GGA-PBEsol run on Hf5ZrFeSn2 (Amm2) finished: volume = 20.2 Å³ per atom
HSE06+D3(BJ) run on AlGa3Sn4Te4 (Pm) finished: volume = 30.8 Å³ per atom
PET-OMAD-S+D3(BJ) (machine-learned potential) run on VPO5 (P4/nmm) finished: volume = 11.3 Å³ per atom; vs expt.: VPO5 (Pnma): volume 11.87 Å³/atom (diffraction)
r²SCAN run on Tb2O2Te (I4/mmm) finished: volume = 19.3 Å³ per atom; vs expt.: volume 19.32 Å³/atom (diffraction)
r²SCAN run on CdTaCu4 (F-43m) finished: volume = 13.7 Å³ per atom
HSE run on CdZn3S3Te (Cm) finished: volume = 23.4 Å³ per atom
HSE run on ordered Y2Sn0.5Si0.5S (I-4m2) finished: volume = 24.5 Å³ per atom
SevenNet-l3i5 (machine-learned potential) run on A15 Cr3Ge finished: volume = 12.1 Å³ per atom